Calculated properties

NbPtTe4 [P2/m], at 3 GPa
functional: PBE+D3(BJ)
atomic volume: 24 Å³ per atom

Pb3Zr2SnO9 [P4/mmm], at 4 GPa
functional: r2SCAN meta-GGA
remark: doubtful
electron effective mass: 0.29 m_0

Ti<sub>7</sub>TaSiC<sub>3</sub> [Cm, no. 8], +3% shear strain between [001] and [010]
functional: RPBE
DOS within ~0.4 eV of E<sub>F</sub>: 0.708 states/eV per atom

MoZrS<sub>4</sub> [Cmmm, no. 65]
functional: GFN1-xTB (tight binding)
remark: doubtful: it relaxed to a cell whose proportions differ from the given one's by over 8%
atomic volume: 21 Å³ per atom

In2TeSe [Cm], -2.4% uniaxial strain along [100], other dimensions held
functional: MACE-MPA-0+D3(BJ) (machine-learned potential)
strain energy per atom: 3.323 meV per atom
applied uniaxial stress (σ > 0 for tension): -1.378 GPa

CoPtNi<sub>2</sub>Si<sub>4</sub> [Pm, no. 6]
functional: DFT (PBE)
lattice parameter a: 5.240 Å
b lattice parameter: 3.379 Å
lattice parameter c: 5.831 Å
D<sub>calc</sub>: 7.780 g cm⁻³
average nearest-neighbor distance ⟨d<sub>NN</sub>⟩: 2.314 Å
conventional unit cell angle β: 90.15 deg

ZnPb [Pm-3m, no. 221]
functional: DFT (PBE)
incompressibility: 43 GPa

NbMoS<sub>4</sub> [P-6m2, no. 187]
functional: rev-vdW-DF2
D<sub>calc</sub>: 4.739 g cm⁻³
average nearest-neighbor distance ⟨d<sub>NN</sub>⟩: 2.443 Å
lattice parameter a: 3.244 Å
lattice parameter c: 12.19 Å
avg. NN distance at the Mo site (6 neighbors): 2.426 Å

H<sub>4</sub>CaMgO<sub>4</sub> [C2/m, no. 12]
functional: SevenNet-l3i5+D3(BJ) (machine-learned potential)
formation energy: -1.8 eV per atom

ordered AlTe<sub>0.25</sub>Se<sub>0.5</sub>S<sub>0.25</sub> [P3m1, no. 156]
functional: MACE-MPA-0+D3(BJ) (machine-learned potential)
remark: without LO-TO splitting
highest Γ-point phonon frequency: 416 cm⁻¹

VW<sub>4</sub>N<sub>5</sub> [P-6m2, no. 187], -2.25% biaxial strain in the (0001) plane
functional: DFT (PBE)
lattice strain Δd/d<sub>0</sub> of the (0001) planes: 1.514 %

orthorhombic BaTiO<sub>3</sub>
functional: MACE-MPA-0 (machine-learned potential)
atomic volume: 13 Å³ per atom
observed: volume = 12.87 Å³/atom (diffraction)

Mo<sub>2</sub>CB [R-3m, no. 166]
functional: SCAN
calculated energy band gap: 0.0 eV
observed: Mo2CB (Cmcm): band gap = 0 eV (a metal, no gap)

diopside (CaMgSi2O6) [C2/c]
functional: r2SCAN meta-GGA
lattice parameter a: 9.757 Å
b lattice parameter: 8.906 Å
lattice parameter c: 5.257 Å
D<sub>calc</sub>: 3.273 g cm⁻³
average nearest-neighbor distance ⟨d<sub>NN</sub>⟩: 1.731 Å
conventional unit cell angle β: 105.9 deg
observed: a = 9.752, b = 8.926, c = 5.248 Å (powder XRD, on the paper's own axes), density = 3.277 g/cm³ (diopside, single crystal, 298 K, X-ray density)

RuIrGeSi [P2<sub>1</sub>, no. 4]
functional: WC
remark: doubtful: it includes the strain energy of another functional's geometry
formation energy: -0.4 eV per atom

LaAgZnAs2 [P3m1], +1.8% shear strain between [1-100] and [0001]
functional: HSE06@PBE
calculated E<sub>g</sub> (direct): 0.699 eV